Calculated properties

wurtzite MgTe was studied in rSCAN, where its computed energy band gap equals 3.1 eV. When it is measured, the band gap is 3.49 eV (β, wurtzite, direct).
SnGeO4 (P-421m) was studied in DFT-PBE, where its calculated density equals 6.349 g/cm^3 and its average nearest-neighbor distance equals 1.945 Å.
Within MEAM (force field), cubic AlN (F-43m) (+0.75% biaxial strain in the (111) plane) is found to have an average volume per atom of 10 Å³ per atom. In the lab, unstrained AlN (P63mc) shows a volume of 10.43 Å³/atom (diffraction).
Within MEAM (force field), CoCu (P-6m2) (+1% uniaxial strain along [11-20]) is found to have an average volume per atom of 12 Å³ per atom.
Within DFT-r2SCAN, a sheet of HfSe2 is found to have a computed minimum direct energy gap of 1.824 eV.
WPt (Pmma) (on the lattice of WAg) was studied in WC, where its near-Fermi-level density of states (DOS, window half-width ≈ 0.2 eV) equals 0.632 states/eV per atom and its mean Fermi velocity ⟨vF⟩ equals 4.202 10⁵ m/s.
ScBi2FeO6 (R3) (+2.25% biaxial strain in the (0001) plane, other dimensions held) was studied in DFT-PBEsol (remark: not the ground state; without LO-TO splitting), where its top zone-centre optical mode equals 601 cm⁻¹.
ScMg (Pm-3m) (on the lattice of CeMg) was studied in DFT-PBE, where its bulk modulus B0 equals 21 GPa.